Calculated properties

Compound, Case, Theory, Volume [Å³ per atom], lab value
3R-CuInO2, uniaxial [11-20] strain of +1.5%, MACE-MPA-0 (machine-learned potential), 15, unstrained CuInO2 (R-3m): volume = 13.60 Å³/atom (diffraction)